First-principles data

crystal & symmetry & case & functional & remark & result & experimental value \\
\hline
Ti3Ru4Cu & R-3m, no. 166 & on the lattice of Ti3Ru4Al & r²SCAN & - & density of states within about 0.2 eV of the Fermi level 0.651 states/eV per atom & - \\
cubic BaMoO3 & - & - & WC & - & density of states within about 0.2 eV of the Fermi level 0.376 states/eV per atom & - \\
CoB & Pnma, no. 62 & -1.6% biaxial strain in the (001) plane & GGA-PBEsol & - & density of states within about 0.2 eV of the Fermi level 0.177 states/eV per atom; energy relative to the unstrained cell 6.613 meV/atom; mean in-plane stress, positive in tension -9.077 GPa & - \\
Sn2TiSe4Te2 & C2/m, no. 12 & at 3 GPa & HSE06+D3(BJ) & - & density of states within about 0.2 eV of the Fermi level 0.249 states/eV per atom & - \\
SnBi3 & Pmm2, no. 25 & - & LDA & - & density of states within about 0.2 eV of the Fermi level 0.589 states/eV per atom & - \\
NiB & Pnma & - & HISS & - & density of states within about 0.2 eV of the Fermi level 0.237 states/eV per atom & - \\
Ba6PtAg & Amm2, no. 38 & on the lattice of Ca6PtAg & GGA-PBEsol & - & density of states within about 0.2 eV of the Fermi level 0.991 states/eV per atom & - \\
GaAl3N3As & Pm, no. 6 & - & GGA-PBEsol & - & density of states within about 0.2 eV of the Fermi level 0.103 states/eV per atom; shear modulus (Hill average) 66.98 GPa; Young's modulus (Hill average) 172.2 GPa; Poisson's ratio (Hill average) 0.285; Vickers hardness (empirical estimate) 10.12 GPa; longitudinal speed of sound in a polycrystal 7.281 km/s & - \\
Pb4SiGe3 & P3m1, no. 156 & - & HSE & - & density of states within about 0.2 eV of the Fermi level 0.063 states/eV per atom & - \\
InB3Sb4 & R3m, no. 160 & at 10 GPa & LDA & - & density of states within about 0.2 eV of the Fermi level 0.270 states/eV per atom & - \\
Co2HfGa & P4/mmm, no. 123 & +3% biaxial strain in the (001) plane, other dimensions held & GGA-PBEsol & - & density of states within about 0.2 eV of the Fermi level 0.939 states/eV per atom; mean Fermi velocity 2.384 10⁵ m/s; energy relative to the unstrained cell 28.18 meV/atom; mean in-plane stress, positive in tension 10.42 GPa & - \\
Mn2FeRu & Pmm2, no. 25 & at 4 GPa & r²SCAN & - & density of states within about 0.2 eV of the Fermi level 1.079 states/eV per atom; mean Fermi velocity 3.386 10⁵ m/s & - \\
PtPd2In & P4/mmm, no. 123 & - & r²SCAN-L & - & density of states within about 0.2 eV of the Fermi level 0.800 states/eV per atom; mean Fermi velocity 3.705 10⁵ m/s & - \\
Ta2NbWRu2 & Cmmm, no. 65 & -1.5% uniaxial strain along [001] & r²SCAN-L & - & density of states within about 0.2 eV of the Fermi level 0.709 states/eV per atom & - \\
MnNiCu2 & I4/mmm, no. 139 & - & vdW-DF-cx & - & density of states within about 0.2 eV of the Fermi level 0.460 states/eV per atom; mean Fermi velocity 4.980 10⁵ m/s; spin polarisation near the Fermi level -8.82 %; largest spin moment on one atom 3.462 μB & - \\
CaCdSi & P4/nmm, no. 129 & - & GGA-PBEsol & - & density of states within about 0.2 eV of the Fermi level 0.223 states/eV per atom; shear modulus (Hill average) 35.82 GPa; Young's modulus (Hill average) 89.01 GPa; elastic constant C11 112.7 GPa; elastic constant C12 22.95 GPa; elastic constant C13 34.88 GPa & - \\
MgYAuGa & F-43m, no. 216 & +1% uniaxial strain along [110] & TM & doubtful & density of states within about 0.2 eV of the Fermi level 0.335 states/eV per atom; mean Fermi velocity 8.193 10⁵ m/s & - \\
Li2BaMg2Ge2 & R-3m, no. 166 & - & r²SCAN & - & density of states within about 0.2 eV of the Fermi level 0.066 states/eV per atom & - \\
Al5N3As2 & R3m, no. 160 & on the lattice of Ga5N3As2 & GGA-PBEsol & - & density of states within about 0.2 eV of the Fermi level 0.150 states/eV per atom & - \\
Mg2Sc2Cu & I4/mmm, no. 139 & -0.5% uniaxial strain along [100] & GGA-PBEsol & - & density of states within about 0.2 eV of the Fermi level 0.889 states/eV per atom & - \\
face-centered tetragonal In & - & +1.6% uniaxial strain along [110] & optB86b-vdW & - & density of states within about 0.2 eV of the Fermi level 0.434 states/eV per atom; mean Fermi velocity 15.24 10⁵ m/s; Drude plasma energy (mean over directions) 10.15 eV; resistivity times mean free path, ρλ (mean over directions) 7.633 10⁻¹⁶ Ω m² & unstrained In (I4/mmm): plasma energy 10.9 eV (unrestricted Drude plus two-Lorentz fit) \\
B5N4Sb & I-4m2 & - & GGA-PBEsol & - & density of states within about 0.2 eV of the Fermi level 0.118 states/eV per atom & - \\
PtAgCu2 & P2/m, no. 10 & - & HSE & - & density of states within about 0.2 eV of the Fermi level 0.242 states/eV per atom; mean Fermi velocity 9.735 10⁵ m/s & - \\
CaCu4Cd & F-43m, no. 216 & on the lattice of CaCu4In & mBEEF & - & density of states within about 0.2 eV of the Fermi level 0.527 states/eV per atom & - \\